{"formula": "Nb6AlSn", "sg": "No. 200", "xc": "optB86b-vdW", "DOS near EF (about ±0.2 eV) [states/eV per atom]": 1.431}
{"formula": "tetragonal YSi2", "case": "+0.5% biaxial strain in the (110) plane", "experiment": "unstrained YSi2 (P6/mmm): volume 17.71 Å³/atom (diffraction)", "xc": "r2SCAN", "atomic volume [Å^3/atom]": 19.3}
{"formula": "RbTlAg2Te2", "sg": "No. 164", "case": "P-3m1 order with 62% unlike pairs", "xc": "PBEsol", "atomic volume [Å^3/atom]": 30.9}
{"formula": "Na2OsCl6", "sg": "No. 148", "case": "-1.5% biaxial strain in the (0001) plane", "xc": "PBEsol+SOC", "magnetization M [μB/atom]": 0.16}
{"formula": "GaS", "sg": "No. 166", "case": "+2% biaxial strain in the (10-10) plane, other dimensions held", "xc": "r2SCAN+D3(BJ)", "remark": "doubtful", "electron effective mass m* [mₑ]": 0.22}
{"formula": "Ti4O5", "sg": "I4/m", "case": "-2% biaxial strain in the (100) plane", "xc": "PBEsol+DMFT", "highest long-lived on-site d-electron moment in the paramagnetic (PM) phase [μ_B]": 0.191, "largest instantaneous d-electron local moment [μ_B]": 1.431, "mass enhancement m*/m": 1.330}
{"formula": "Mg3ZnO4", "sg": "Pmmm", "case": "-1% biaxial strain in the (100) plane", "xc": "rSCAN", "computed band gap [eV]": 3.85}
{"formula": "Ti2Rh2ZnCu", "sg": "C2/m", "xc": "r2SCAN", "R(589 nm) [%]": 49.94, "imaginary refractive index (589 nm)": 2.765, "refractive index at 193 nm": 0.927, "imaginary refractive index (193 nm)": 2.177}
{"formula": "Cd2Zn2Se3Te", "sg": "C2", "case": "-1% biaxial strain in the (001) plane", "xc": "PBEsol", "atomic volume [Å^3/atom]": 26.2}
{"formula": "AuAsSe", "sg": "No. 11", "case": "at 4.5 GPa", "xc": "optB88-vdW", "remark": "doubtful", "DOS near EF (about ±0.2 eV) [states/eV per atom]": 0.370}
{"formula": "ordered Ga0.5Al0.5P0.5As0.5", "sg": "No. 25", "xc": "GW (G0W0 from r2SCAN)", "computed band gap [eV]": 1.96}
{"formula": "CuTi2Sb3", "sg": "No. 115", "case": "on the lattice of CuTa2Sb3", "xc": "SCAN+rVV10", "computed band gap [eV]": 0.00}